We ran DFT-PBE on a P atom occupying a Ge lattice site in trigonal CGeSi$_2$ (No. 156) (1 out of 9) and found that its DOS within ~0.4 eV of E$_F$ is 0.234 states/eV per atom. In the lab, bulk BaZrS3 (Pnma) shows a band gap of 1.94 eV (powder). When the (001) surface of perovskite BaZrS3 (Pnma) (14.1 Å film) is calculated with DFT-PBE, the calculated E$_{gap}$ is 1.08 eV. In the lab, PbS (Fm-3m) shows an electron affinity of 4.6 eV (300 K). When the (001) face of galena (lead sulphide) (8.8 Å thick) is calculated with revPBE, the electron affinity is 3.28 eV. We ran PBE+D3(BJ) on a sheet of In4TeSeS2 (Cm) (1 layer) and found that its avg. NN distance r$_{NN}$ is 2.597 Å, its thickness t measured between outermost atomic centres is 5.665 Å, its cell length a is 4.028 Å and its unit-cell edge length b is 6.927 Å. When tetragonal Ta$_2$WRu intermetallic (No. 123) is calculated with DFT-PBE, the DOS within ~0.2 eV of E$_F$ is 0.423 states/eV per atom and the mean Fermi speed is 3.888 10⁵ m/s. When the (0001) face of rhombohedral AlGaO$_3$ (aluminum gallium oxide) (No. 148) (17.7 Å thick) is calculated with DFT-PBEsol, the avg. NN distance r$_{NN}$ is 1.868 Å, the film thickness measured between the outermost atomic centers is 15.73 Å and the shortest interatomic distance is 1.775 Å. Experiment gives Cu2O (Pn-3m) an electron affinity of 3.1 eV (approximate value). We ran HSEsol on a cuprite dicopper oxide(111) slab (12.2 Å thick) and found that its electron affinity is 3.90 eV. When a nanosheet of monoclinic ordered In$_{0.5}$Ga$_{0.5}$S$_{0.75}$Te$_{0.25}$ (No. 8) (number of layers: 2) is calculated with PBE+D3(BJ) (remark: doubtful), the E$_{vac}$ − E$_{VBM}$ is 5.39 eV. When O substituting for N (site 1 of 8) in GeSi5N8 (Pm) (12.5% O) is calculated with DFT-PBE, the cell length a is 7.702 Å, the unit-cell edge length b is 2.954 Å, the c is 8.107 Å, the average nearest-neighbor distance at the 3-coordinate dopant site is 1.944 Å and the volume change per atom is 2.104 %. When an Al atom occupying a Si lattice site in cubic C$_3$GeSi$_4$ (No. 215) (doped with 12.5% aluminum) is calculated with DFT-PBE (remark: doubtful: the average over energy may be far from the value at the Fermi level itself, and can even change the other way), the DOS within ~0.4 eV of E$_F$ is 0.211 states/eV per atom. We ran BLYP on LaOs2Si2 (I4/mmm) (remark: doubtful: it includes the strain energy of another functional's geometry) and found that its formation energy is -0.60 eV per atom. When rhombohedral ordered ScIn$_{0.5}$Ga$_{0.5}$O$_3$ (No. 146) is calculated with MACE-MPA-0 (machine-learned potential), the transverse wave speed c$_T$ in a polycrystalline solid is 3.734 km s⁻¹ and the Debye temperature (elastic) is 545.9 K. When a nanosheet of rhombohedral GaS (gallium monosulfide) (No. 166) (number of layers: 2) is calculated with vdW-DF-C09, the electron affinity is 3.68 eV. We ran DFT-PBEsol on Ti2NbN3 (I4/mmm) and found that its DOS within ~0.2 eV of E$_F$ is 0.418 states/eV per atom. When a Sr atom occupying a Rb lattice site in cubic CsRbNiF$_6$ (cesium rubidium nickel fluoride) (No. 216) (1 out of 4) is calculated with DFT-PBEsol, the cell length a is 8.534 Å, the average nearest-neighbor distance at the 12-coordinate dopant site is 2.779 Å and the volume change per atom is -4.447 %. When a N atom occupying an O lattice site (next to 3 Sn and 1 Zn) in orthorhombic ordered Mg$_{0.5}$Zn$_{0.5}$Sn$_2$O$_5$ (No. 38) (doped with 5% nitrogen) is calculated with DFT-r2SCAN, the net magnetic moment of the simulation cell (spin only) is 1 Bohr magnetons and the largest local spin magnetic moment μ$_{spin}$ is 0.574 Bohr magnetons.